DFT results

formula	symmetry	functional	volume [Å³ per atom]	expt.
monoclinic ordered Hg$_{0.25}$Zn$_{0.75}$Se	Cm	SevenNet-0 (machine-learned potential)	25.3	-
rhombohedral Au$_5$Bi	R32	LDA	18.2	-
tetragonal LaB$_4$C$_2$	P4/mmm	LDA	9.1	-
SnGeSeTe	R3m	PBEsol	26.2	-
BiSbTe3	C2/m	PBE+D3(BJ)	32.5	-
parkerite-type Pd$_3$Bi$_2$Se$_2$	-	PBE	22.8	-
tetragonal LaGe$_2$TaO$_8$	I$\bar{4}$m2	MACE-MPA-0 (machine-learned potential)	13.0	-
tetragonal ordered Ge$_{0.75}$Si$_{0.25}$	P$\bar{4}$m2	optB88-vdW	23.2	-
monoclinic Sn$_3$Si$_2$GeO$_{12}$	P2	SevenNet-0 (machine-learned potential)	16.7	-
orthorhombic ordered SnS$_{0.5}$Se$_{0.5}$	Pmc2$_1$	rev-vdW-DF2	26.1	-
tetragonal zirconium(IV) silicate (ZrSiO$_4$)	I$\bar{4}$m2	PBEsol	23.4	ZrSiO4 (I41/amd): volume = 10.97 Å³/atom (diffraction)
TiSnO4	Cmmm	MACE-MPA-0 (machine-learned potential)	11.6	-